Simulation summary

La$_2$CuNiO$_5$ (P2/c), (10$\bar{1}$) facet by r2SCAN+U (remark: may be polar) -> surface energy 1.72 J/m²
TlRuO$_3$ (R$\bar{3}$) by r2SCAN meta-GGA -> energy above competing phases -6 meV/atom
Ti2NbSn (P42/mmc), (201) surface by r2SCAN meta-GGA -> work function 4.07 eV
Lu$_2$Zn$_2$O$_5$ (C2/c) by r2SCAN meta-GGA -> density 7.80 g/cm³, energy above competing phases 131 meV/atom, cohesive energy 5.61 eV/atom
Li2FeO3 (C2/m) by r2SCAN+U -> density 3.80 g/cm³, energy above competing phases 1 meV/atom
SrYSnSb$_3$ (P3m1) by r2SCAN meta-GGA -> energy above competing phases 38 meV/atom, cohesive energy 3.64 eV/atom, states at Fermi level 0.21 per eV per atom
Fe3ScRh2O9 (P63/mcm) by r2SCAN+U (remark: the magnetic order is undecided) -> net magnetic moment 0.33 μB per atom
ordered CdTe$_{0.2}$Se$_{0.8}$ (Imm2) by HSE06 hybrid DFT -> calculated band gap 1.25 eV [experimental value: CdTe0.2Se0.8 (alloy, P63mc): band gap = 1.56 eV (film, optical absorption)]
ScGaSiO$_5$ (Pnnm) by r2SCAN meta-GGA -> formation energy -2.96 eV per atom
SrMo$_2$O$_6$ (P1) by r2SCAN meta-GGA -> largest atomic moment 0.26 μB, magnetisation 0.00 T, size of the spin polarisation at Fermi level 13 %
Y$_8$C$_{12}$N$_2$(N$_2$)$_7$(CN$_2$)$_{12}$ (P3) by r2SCAN+rVV10 -> net magnetic moment 0.00 μB per atom
LiYCu$_2$As$_2$ (P$\bar{3}$m1) by r2SCAN+U -> volume 16.5 Å³ per atom
MgMn$_2$MoO$_6$ (P$\bar{1}$) by r2SCAN+U -> volume 11.5 Å³ per atom
BiCuInSe$_4$ (C2/m) by r2SCAN+rVV10 -> formation energy -0.37 eV per atom
La$_2$In$_3$N$_5$ (Pmn2$_1$) by r2SCAN meta-GGA -> volume 16.9 Å³ per atom
Sc$_7$Zr$_2$S$_{11}$ (P$\bar{1}$) by r2SCAN meta-GGA -> volume 19.1 Å³ per atom
spinel CuFeCr$_4$S$_8$ by G0W0 from HSE06 -> least direct gap within one spin by G0W0 from HSE06 1.38 eV, splitting of the conduction edge between the spins by G0W0 from HSE06 0.81 eV, band gap by G0W0 from HSE06 1.06 eV, splitting of the valence edge between the spins by G0W0 from HSE06 0.22 eV
half-Heusler HfIrAs (F-43m) by r2SCAN meta-GGA -> net magnetic moment 0.00 μB per atom
Na$_2$BeO$_2$ (C2/m) by r2SCAN meta-GGA -> volume 13.2 Å³ per atom [experimental value: Na2BeO2 (P21): volume = 11.89 Å³/atom (diffraction)]
ZrVSbO$_7$ (P4$_2$/mmc) by r2SCAN+rVV10 -> volume 13.3 Å³ per atom
HfTaMoSe$_6$ (P3) by r2SCAN+rVV10 (remark: the magnetic order is undecided) -> net magnetic moment 0.00 μB per atom
LiMnO2 (Pmmn) by r2SCAN+U -> bulk modulus 116 GPa
La$_2$PdSiO$_6$ (Pnma) by r2SCAN+rVV10 -> density 6.22 g/cm³, energy above competing phases 84 meV/atom, cohesive energy 6.45 eV/atom
LaAlO$_3$ (I4/mcm) by r2SCAN meta-GGA -> density 6.52 g/cm³, energy above competing phases -69 meV/atom, cohesive energy 6.83 eV/atom [experimental value: LaAlO3 (rhombohedral perovskite, R-3c): density = 6.51 g/cm³]
NaAgFe2S4 (P21) by r2SCAN meta-GGA -> net magnetic moment 0.00 μB per atom
MnFeSnSe$_3$ (P$\bar{1}$) by r2SCAN+rVV10 -> volume 23.2 Å³ per atom
MgNi$_2$Mn$_3$O$_8$ (P2/m) by r2SCAN+U -> formation energy -1.89 eV per atom
Fe$_5$Co$_4$Sn (R$\bar{3}$m) by r2SCAN meta-GGA -> bulk modulus 190 GPa
Zn$_3$O(Se$_2$)(TeO$_3$) (P2$_1$3) by r2SCAN+rVV10 -> volume 19.6 Å³ per atom
LCO (Fd-3m) by r2SCAN+U -> formation energy -1.70 eV per atom [experimental value: LiCoO2 (R-3m): formation enthalpy = -678.1 kJ/mol (powder, 298 K, high-temperature oxide melt drop solution calorimetry)]
Ca$_2$Fe$_3$RhAs$_4$ (P4$_2$/mcm), double counting: fixed, bands: r2scan, kelvin: 600 by r2SCAN+DMFT at 600 K with a fixed double counting -> magnetic ions' share of the states at the poorer edge of the gap by DMFT, taken as 0 if there is no gap or a wide band sets it 0.00 %
KTmAgO2 (P21/m) by r2SCAN meta-GGA -> formation energy -2.44 eV per atom